DFT results

ScNbN$_{2}$O (#65), uniaxial [010] strain of +2% / PET-OMAD-S (machine-learned potential) / E$_{strain}$: 2.874 meV/atom / longitudinal stress in uniaxial tension (+) or compression (−): 3.048 GPa
PbSiC$_{2}$ (#25), 1 GPa / rev-vdW-DF2 / density of electronic states g(E) within roughly 0.2 eV on either side of the Fermi level: 0.308 states/eV per atom / Fermi velocity averaged over the Fermi surface: 8.012 10⁵ m/s
cubic CsMnF3 (Pm-3m) / PBE+U / computed band gap: 5.15 eV
RuCoNi (#107) / MACE-MPA-0 (machine-learned potential) / average volume per atom: 12.0 Å³/atom
NaLaPI (#123), in the NaLaAsI lattice / GGA-PBE / computed band gap: 0.44 eV
ordered Cd$_{0.25}$Zn$_{0.75}$S$_{0.5}$Se$_{0.5}$ (#156), 8 GPa / GGA-PBE (remark: without LO-TO splitting) / highest optical phonon frequency at Γ: 347 1/cm
HfTiVN$_{3}$ (#164), P-3m1 ordering, 33% unlike pairs / SevenNet-l3i5 (machine-learned potential) / ΔH$_{f}$: -1.50 eV per atom
CsRbTiBr$_{3}$I$_{3}$ (#5) / GGA-PBEsol / theoretical density: 4.479 g/cm³ / avg. NN distance r$_{NN}$: 2.869 Å / lattice constant a: 10.75 Å / unit cell dimension b: 11.10 Å / c: 7.669 Å / lattice angle β of the conventional cell: 134.1 °
alpha-Ga$_{2}$O$_{3}$ / DFT-LDA / directionally averaged hole effective mass (harmonic mean): 1.339 m_e
InBi (#71), uniaxial [100] strain of +0.5% / MACE-MPA-0 (machine-learned potential) / average volume per atom: 30.7 Å³/atom; vs experiment: unstrained InBi (P4/nmm): volume = 29.88 Å³/atom (diffraction)
La$_{2}$FeScO$_{6}$ (#123) / GGA-PBEsol / average volume per atom: 12.0 Å³/atom
rutile PbO$_{2}$ / GGA-PBE (remark: without LO-TO splitting) / highest optical phonon frequency at Γ: 581 1/cm; vs experiment: highest zone-centre phonon = 653 cm⁻¹ (Raman)
Ta$_{5}$VN$_{6}$ (#8) / PET-OMAD-S (machine-learned potential) (remark: without LO-TO splitting) / highest optical phonon frequency at Γ: 723 1/cm
Ga2AlP3 (P63mc) / optB88-vdW / average volume per atom: 21.3 Å³/atom
NbW$_{3}$SSe$_{7}$ (#156) / PBE+D3(BJ) (remark: doubtful) / density of electronic states g(E) within roughly 0.4 eV on either side of the Fermi level: 0.217 states/eV per atom
VSi4C5 (R3m) / PET-OMat-S (machine-learned potential) (remark: without LO-TO splitting) / highest optical phonon frequency at Γ: 857 1/cm